First-principles data

When ordered AuIn0.5Al0.5Se2 (I-4, #82) is calculated with r²SCAN+rVV10, the net moment is 0.00 μB per atom.
When Bi8InIr7O32 (P1) is calculated with r²SCANh (remark: the magnetic order is undecided), the largest atomic moment is 0.85 μB and the magnetisation is 0.00 T.
We ran DFT-r2SCAN on AlAuTi2 (I4/mmm, #139) and found that its volume is 16.3 Å³ per atom.
When As4BeCdSn2 (I-42m, #121) is calculated with DFT-r2SCAN, the surface energy of the lowest termination of the easiest face is 0.38 J/m².
We ran r²SCAN+rVV10 on N5Sc4Ta (Immm, #71) and found that its energy of formation is -2.11 eV per atom.
When Nb5S8 (P63/mmc, #194) is calculated with DFT-r2SCAN, the shear modulus is 64 GPa and the Young's modulus is 156 GPa.
When a HgPb26(111) slab (Fm-3m, #225) is calculated with RPBE, the adsorption energy of N by RPBE is 2.05 eV.
We ran DFT-HSE06 on LiO2Sc (R-3m, #166) and found that its calculated band gap is 5.65 eV.
We ran r²SCAN+rVV10 on CdCl6Hf (P-31c, #163) and found that its bulk modulus is 15 GPa.
We ran DFT-HSE06 on Bi2CaO9Ta2 (Cmc21, #36) and found that its calculated band gap is 4.19 eV.
We ran DFT-r2SCAN on delafossite CrO2Pd and found that its largest atomic moment is 2.34 μB, its magnetisation is 0.00 T, its size of the spin polarisation at Fermi level is 0.00 % and its lead of parallel spins over the best other order is -38 meV per magnetic atom. When CrO2Pd (R-3m) is measured, the ordered moment is 2.2 μB (for Cr, at 2 K, by neutron diffraction, on a single crystal).
We ran DFT-r2SCAN on TiSiO4 (F-43m) and found that its bulk modulus is 121 GPa.